DFT results

At the MACE-MPA-0 (machine-learned potential) level, Si3C (P3m1) (at 1.5 GPa) shows a cell volume per atom of 14.4 A^3/atom.
According to SevenNet-l3i5 (machine-learned potential), CeB₆ (Pm-3m) has a cell volume per atom of 10.0 A^3/atom. As measured, it has a volume of 10.14 Å³/atom (298 K, diffraction).
According to PBE, In₃AlP₄ (Amm2) (uniaxial strain ∥ [010]: +2%) has a cell volume per atom of 25.1 A^3/atom.
According to r2SCAN+rVV10, B2 RuAl (uniaxial strain ∥ [001]: +0.8%) has a cell volume per atom of 13.3 A^3/atom. Experiment gives unstrained RuAl (Pm-3m) a volume of 13.39 Å³/atom (diffraction).
At the r2SCAN+D3(BJ) level, HfSnSe₂Te₂ (Pm) (biaxially strained by -2.4% in the (100) plane) shows a cell volume per atom of 28.6 A^3/atom.
At the PET-OMAD-S (machine-learned potential) level, Pt₄Zn₃Ga₃ (P2/m) shows a cell volume per atom of 16.0 A^3/atom.
According to PBE, L10 NiZn (uniaxial strain ∥ [110]: +0.5%) has a cell volume per atom of 12.1 A^3/atom. Measurements on unstrained NiZn (P4/mmm) find a volume of 12.19 Å³/atom (diffraction).
According to PBE, LaScO₃ (P3m1) has a cell volume per atom of 14.2 A^3/atom. Measurements on LaScO3 (Pnma) find a volume of 13.31 Å³/atom (diffraction).
According to r2SCAN, W₅Mo (Cmmm) has a cell volume per atom of 15.9 A^3/atom.
According to PBE+U, LiCo₂P₂O₈ (C2) has a cell volume per atom of 13.8 A^3/atom.
At the PET-OMAD-S (machine-learned potential) level, Ti₄CoAlN₂ (P-6m2) (at a pressure of 3 GPa) shows a cell volume per atom of 11.8 A^3/atom.
At the PBE level, AuAgGa2 (Fm-3m) (at 6 GPa) shows a cell volume per atom of 16.9 A^3/atom.